Crystal; Symmetry; measured; Theory; Result
SnCdSr; P63mc, #186; -; DFT-r2SCAN; V/N 29.2 Å³ per atom
BiMnO5As; C2/c, #15; -; r²SCAN+U; computed electronic band gap 1.54 eV
chromous sulfide; I4/m, #87; CrS (α): formation enthalpy -155.65 kJ/mol (298 K); HSE06+D3; enthalpy of formation -1.12 eV/atom
HfMnO2F2; I41md, #109; -; r²SCAN+U; enthalpy of formation -3.38 eV/atom
In2Ca3Te4; P-3m1, #164; -; DFT-r2SCAN; energy relative to competing phases 32 meV atom⁻¹
orthorhombic disilver sulfate; -; volume 13.40 Å³/atom (diffraction); DFT-PBE; V/N 14.8 Å³ per atom
Os2ThGe2; P4/nmm, #129; -; DFT-r2SCAN; "density 13.64 g/cc; cohesive energy 6.40 eV/atom; DOS(EF) 0.66 per eV per atom"
RbCrCl3; P21/c; -; r²SCAN+U+rVV10; "density 3.16 g/cc; energy relative to competing phases -10 meV atom⁻¹"